Simulation summary

crystal & symmetry & system & functional & remark & result & observed \\
\hline
ordered W0.5Mo0.5Si2(100) slab & C2/m, no. 12 & 15.6 Å thin film & DFT (PBEsol) & - & ⟨dNN⟩ 2.558 Å; slab thickness d between the centres of the outermost atoms 14.14 Å; minimum nearest-neighbour distance 2.508 Å & - \\
yttrium tantalate & C2/m, no. 12 & - & DFT (PBEsol) & - & average volume per atom 15 A^3/atom & YTaO4 (P2/c): volume 12.22 Å³/atom (diffraction) \\
Zr4N4Cl3Br & - & sheet & DFT (PBE) & - & direction-averaged hole mass mh (harmonic mean) 0.470 m_e & - \\
GeSb2Te4 & R3m & sheet, 1 layer & DFT (r2SCAN) & doubtful & E_vac − E_VBM 4.7 eV & - \\
niobium carbide(110) slab & F-43m, no. 216 & 6.8 Å thin film & revPBE & - & electronic DOS in a window of about ±0.2 eV centered on the Fermi energy 0.315 states/eV per atom & - \\
InAgNi(11-20) slab & P3m1, no. 156 & 6.6 Å thin film & DFT (r2SCAN) & - & ⟨dNN⟩ 2.659 Å; slab thickness d between the centres of the outermost atoms 5.109 Å; minimum nearest-neighbour distance 2.570 Å & - \\
LiNa2SbO4 & P-6m2, no. 187 & Mg at the Li position, -1% biaxial strain in the (0001) plane (indexed on the ordered cell), 1 in 4 & DFT (PBEsol) & - & lattice parameter a 3.566 Å; c-axis lattice parameter 9.439 Å; average nearest-neighbor distance at the 3-coordinate dopant site 1.983 Å; volumetric strain based on volume per atom 1.330 % & - \\
indium arsenide & - & - & DFT (r2SCAN) & - & average volume per atom 28 A^3/atom & volume 27.79 Å³/atom (diffraction) \\